DFT results

In the lab, AlP (F-43m) shows a bulk modulus of 95 GPa. GGA-PBEsol predicts that cubic aluminum phosphide has a bulk modulus of 87 GPa.
DFT-LDA gives GaBPSb in P3m1 (ε_biax = +1.5% in the (0001) plane) a calculated direct band gap of 0.695 eV.
In experiments on BeAu (P213), the volume is 12.71 Å³/atom (diffraction). GGA-PBEsol gives BeAu in Pm-3m a mean atomic volume of 12.5 Å3/atom.
GGA-PBEsol gives MoP (molybdenum phosphide) in P-6m2 (under an applied pressure of 8 GPa) a relative change in volume ΔV/V_0 of -3.146 %.